DFT results

Within r²SCAN, orthorhombic CuLaBaS<sub>2</sub>Se (Cmcm) is found to have a mean atomic volume of 26.8 A^3/atom.
YNiHgGe2 (I-4m2) was studied in GGA-PBEsol, where its mean atomic volume equals 18.2 A^3/atom.
Ge2C (I-4m2) was studied in SevenNet-0 (machine-learned potential) (remark: doubtful: it relaxed to a cell whose proportions differ from the given one's by over 8%), where its mean atomic volume equals 15.1 A^3/atom.
Within GGA-PBEsol, Sc2Ti2BiSb (I4mm) is found to have a mean atomic volume of 20.8 A^3/atom.
tetragonal Cu<sub>3</sub>Au<sub>2</sub> (I4/mmm) (under an applied pressure of 12 GPa) was studied in GGA-PBEsol, where its mean atomic volume equals 12.8 A^3/atom.
Within HSE, orthorhombic strontium metaborate (Cccm) is found to have a mean atomic volume of 10.8 A^3/atom. Experimentally, SrB2O4 (Pbcn) has a volume of 12.26 Å³/atom (293 K, diffraction).
Within r²SCAN, orthorhombic Zr<sub>2</sub>InScB<sub>4</sub> (Cmmm) is found to have a mean atomic volume of 14.8 A^3/atom.
Sn4Ge3Si3 (Imm2) was studied in GGA-PBEsol, where its mean atomic volume equals 26.3 A^3/atom.
rhombohedral YAsO<sub>3</sub> (R3m) was studied in CAM-B3LYP, where its mean atomic volume equals 17.5 A^3/atom.
Within r2SCAN+D3(BJ), LaCu2Zn2 (I4/mmm) (+1% biaxial strain in the (110) plane) is found to have a mean atomic volume of 17.7 A^3/atom.
Within r²SCAN, rhombohedral Mo<sub>3</sub>N<sub>2</sub> (R-3c) is found to have a mean atomic volume of 11.3 A^3/atom.
Within HSE, orthorhombic AuSr<sub>2</sub> (Pnnm) is found to have a mean atomic volume of 42.6 A^3/atom.